Simulation summary

Ba3FeSn2O9 (space group P-3m1, trigonal), -1.6% [11-20] uniaxial strain by r²SCAN → volume 13.5 Å³ per atom
NbMoCo (space group Cm, monoclinic), at 2.5 gigapascals by HSE06 → volume 14.3 Å³ per atom
Y6As5S (space group C2/m, monoclinic) by r²SCAN → volume 24.1 Å³ per atom
Nb6NiCu (space group Pm-3, cubic) by r²SCAN+rVV10 → volume 16.3 Å³ per atom
HfS2 (hafnium disulphide) (space group R-3m, rhombohedral) by r²SCAN+rVV10 → volume 24.6 Å³ per atom
KBeP (space group P6_3/mmc, hexagonal) by MACE-MPA-0 (machine-learned potential) → volume 21.4 Å³ per atom
ordered PbS0.5Se0.25Te0.25 (space group R3m, rhombohedral), ordering with R3m symmetry, 20% of pairs unlike by SevenNet-0 (machine-learned potential) → volume 29.8 Å³ per atom
Y4SnSiS2 (space group I-4m2) by rev-vdW-DF2 → volume 24.2 Å³ per atom
AgInSeTe (space group R3m, rhombohedral), under biaxial strain of -2.4% in the (0001) plane by r²SCAN → volume 30.6 Å³ per atom
SrO (strontia) (space group Pm-3m, cubic), at 20 gigapascals by HSE06 → volume 13.0 Å³ per atom; vs lab value: SrO (Fm-3m) at ambient pressure: volume = 17.19 Å³/atom (298 K, diffraction)
HfRu4Zn2Ge (space group P4/mmm) by WC → volume 14.2 Å³ per atom
U2O2Te (space group I4/mmm, tetragonal) by MACE-MPA-0 (machine-learned potential) → volume 19.2 Å³ per atom
KLaSn2O6 (space group I-42m, tetragonal), under biaxial strain of +2% in the (001) plane by r²SCAN → volume 13.6 Å³ per atom
Zr2TiSn2Se10 (space group P3m1, trigonal), -1.6% [1-100] uniaxial strain by r²SCAN+D3(BJ) → volume 24.9 Å³ per atom
Co3Ru (space group P-6m2) by BEEF-vdW → volume 11.8 Å³ per atom
Mn2CuIn (space group F-43m) by PBEsol → volume 14.2 Å³ per atom
Ni2AuIn (space group F-43m, cubic) by MACE-MPA-0 (machine-learned potential) → volume 15.1 Å³ per atom
Ruddlesden-Popper Ba2SnO4 (space group I4/mmm) by HSE06 → volume 16.4 Å³ per atom; vs lab value: volume = 16.17 Å³/atom (diffraction)
Ga4NPAs2 (space group Pmm2, orthorhombic) by r²SCAN → volume 18.9 Å³ per atom
Ru2BiO6 (space group P-31m, trigonal) by OFR2 → volume 12.5 Å³ per atom
MoCo2 (space group I4_1/amd, tetragonal) by PBEsol → volume 11.6 Å³ per atom
Ca2IrNi3P4 (space group P-4m2), at 16 GPa by r²SCAN → volume 13.4 Å³ per atom
Sr2SnO4 (strontium orthostannate) (space group P4_2/ncm, tetragonal), under biaxial strain of +3.6% in the (001) plane by r²SCAN → volume 15.6 Å³ per atom
Sn5SiC4 (space group R3m), at 4 GPa by rev-vdW-DF2 → volume 16.5 Å³ per atom
PdSe2Br6 (space group P-1) by HSE06+D3 → volume 32.6 Å³ per atom
UPtIn (space group P-62m, hexagonal), under biaxial strain of +1.5% in the (10-10) plane by SevenNet-l3i5 (machine-learned potential) → volume 22.2 Å³ per atom
CdMg5Se6 (space group P3m1, trigonal) by LDA → volume 25.6 Å³ per atom
PdAuAgSn2 (space group P3m1) by optB88-vdW → volume 21.2 Å³ per atom
HfW3C2N2 (space group C2/m, monoclinic) by HSE06 → volume 10.7 Å³ per atom
WSi2 (tungsten disilicide) (space group Pnma, orthorhombic) by PET-OMat-S (machine-learned potential) → volume 14.3 Å³ per atom; vs lab value: WSi2 (I4/mmm): volume = 13.48 Å³/atom (diffraction)
tetragonal zinc phosphide, at 10 gigapascals by r²SCAN → volume 16.4 Å³ per atom; vs lab value: Zn3P2 (P42/nmc) at ambient pressure: volume = 18.59 Å³/atom (diffraction)
W2Ru (space group I4/mmm, tetragonal) by PBEsol → volume 15.1 Å³ per atom